Simulation summary

Compound & Space group & Case & Method & Remark & Result & expt. \\
\hline
rhombohedral tetracesium lead hexabromide & - & - & PBE & - & volume per atom 46 Å3/atom & volume 42.84 Å³/atom (diffraction) \\
Mo1 O3 S1 W1 & Amm2 & - & revTPSS & doubtful: it includes the strain energy of another functional's geometry & mixing energy relative to WMoO4 and WMoS4 in the Cmmm structure 143.6 meV per atom & - \\
Ag1 Au1 Cu2 In8 & P422 & - & PBE & doubtful: it includes the strain energy of another functional's geometry & enthalpy of formation 0.0 eV per atom & - \\
Ge1 N4 Si2 & I-42d & - & PBE & - & lattice parameter a 6.606 Å; lattice constant c 6.699 Å & - \\
In1 N3 Sc1 Y1 & P3m1 & neutral indium-site vacancy (V_{In}) (site 2 of 2), 36 atoms/cell & HSE03 & doubtful: the moment doesn't fit the electron count, so bands are partly filled on this k-mesh & theoretical largest gap near E_F 1.860 eV; theoretical energy gap between occupied and unoccupied states 0.000 eV; total magnetic moment per cell 2.556 μB; maximum local spin moment 0.379 μB & - \\
SnSi4C5 & I-4 & neutral Si vacancy, 30-atom cell & HSE06+D3(BJ) & - & theoretical energy gap between occupied and unoccupied states 1.152 eV; total magnetic moment per cell 2 μB; maximum local spin moment 0.390 μB & - \\
CdZnSSe & P3m1 & (11-20) surface, 4.0 Å film & PBE0@PBE & - & E_vac − E_VBM 7.2 eV & - \\
Sr2Ta2O7 & Fd-3m & neutral Sr vacancy, 44-atom cell & PBE & - & maximum displacement of a host atom from its unrelaxed position 0.127 Å & - \\
RuNiAl2 & Fm-3m & Pt substituting for Ni, 1 in 8 & MS2 & doubtful: it includes the strain energy of another functional's geometry & substitution energy -0.9 eV & - \\
N2 Nb1 S1 Y1 & P-6m2 & - & HSE06@PBE & - & theoretical band gap E_g 1.1 eV & - \\
Al2 P3 Sc1 & P-6m2 & - & PET-OMAD-S (machine-learned potential) & - & volume per atom 17 Å3/atom & - \\
Ti2CN & Pmmn & neutral H interstitial, 32-atom cell & PBEsol & - & electronic density of states near the Fermi level (within about 0.4 eV) 0.294 states/eV per atom & - \\
Al1 N3 Sc1 Y1 & P3m1 & selenium atom occupying a nitrogen lattice site (Se_{N}) (next to 3 Sc and 3 Y), dopant: Se, 8.33% & PBE & - & theoretical largest gap near E_F 0.315 eV; theoretical energy gap between occupied and unoccupied states 0.000 eV & - \\
CaN2 & I4/mmm & (100) surface, 5.4 Å film & PBE & - & surface energy σ 0.5 J/m2 & - \\
HfTiO4 (hafnium titanate) & P21 & neutral oxygen-site vacancy (V_{O}) (site 4 of 4), 24-atom supercell, elemental reference states & PBE & - & defect formation energy 5.0 eV & - \\
Mn3 Sn1(0001) surface & P63/mmc & 6.4 Å thick film & PBEsol & - & net spin moment 1.5 Bohr magnetons per atom & - \\